formula, space group, system, method, remark, atomic volume [Å³/atom], measured
ordered Si0.5Ge0.5SeS, P21, "(2,2) superlattice", HSE06+D3, -, 26.8, -
rock-salt magnesium selenide, Fm-3m, -, PET-OMat-S (machine-learned potential), -, 20.9, -
B2 AlIr, -, -, MACE-MPA-0 (machine-learned potential), -, 13.6, -
AsPSnZn, I212121, "(1,1) superlattice", r2SCAN, -, 23.9, -
Ti2CoSb, P21/m, -, r2SCAN, -, 17.0, -
bismuth indate, P63/mmc, -, MACE-MPA-0 (machine-learned potential), -, 15.6, BiInO3 (Pna21): volume = 13.99 Å³/atom (diffraction)
BiGeSe, C2/m, -, r²SCAN+D3(BJ), -, 29.6, -
MoNb2S8Zr, Cm, -, r²SCAN+D3(BJ), -, 19.7, -
As2CuNa2Ni, P-6m2, -, OFR2, -, 19.4, -
CsCu3KP2Rb, R3m, "(1,1) superlattice", HSE06, -, 26.8, -
hcp indium, -, -, HSE06, -, 26.9, In (I4/mmm): volume = 26.02 Å³/atom (diffraction)
AuCs2CuSeTe, Cm, "(1,1) superlattice", HSE06, -, 42.4, -
Si4TaTi, F222, "(1,1) superlattice", PET-OMat-S (machine-learned potential), -, 14.5, -
BiMg2SbSr2, I4mm, "(1,1) superlattice", PBEsol, -, 29.6, -
TiPd2, I4/mmm, -, PBEsol, -, 14.9, -
Zr8Co2IrPt, P422, 1 + 1 superlattice, r2SCAN, -, 19.4, -
Zr2CuAs2, P63/mmc, -, PBEsol, -, 17.5, -
CaSeO4, I41/a, -, PET-OMat-S+D3(BJ) (machine-learned potential), -, 12.6, -
Ge2LaNi, Cmcm, -, HSE06, -, 19.2, -
rutile niobium dioxide, -, -, MACE-MPA-0 (machine-learned potential), -, 12.2, NbO2 (I41/a): volume = 11.59 Å³/atom (diffraction)
Ag3Ca4Cu3Ga2, R-3m, "(1,1) superlattice", PBEsol, -, 19.1, -
NiPd2PtSi2, P21/m, "(2,2) superlattice", N12, -, 13.6, -
CuFeNb4, P4/mbm, "(2,2) superlattice", PBEsol, -, 15.4, -
ordered TiMoS2.5Se1.5, Cm, -, r²SCAN+D3(BJ), -, 19.2, -
ordered ZnS0.5Te0.25Se0.25, P2221, "(2,2) superlattice", r2SCAN, -, 22.4, -
TlInSn2Bi2, Pm, 2 + 2 superlattice, LDA, -, 28.1, -
AgLaPb, P63mc, -, SevenNet-l3i5 (machine-learned potential), -, 28.0, -
BaCoFeP2, I-4m2, -, PBEsol, -, 17.1, -
RuSb, Pnma, -, r2SCAN, -, 18.5, volume = 18.15 Å³/atom (diffraction)
Al2InNP2, P3m1, -, r2SCAN, -, 18.6, -
TmPtSb, F-43m, -, HSE12, "doubtful: the cells may be in different spin or electronic states, so their differences needn't come from the stated change", 23.1, -
Hf2InSc4Tl, P4/mmm, "(2,2) superlattice", PET-OMat-S (machine-learned potential), -, 23.1, -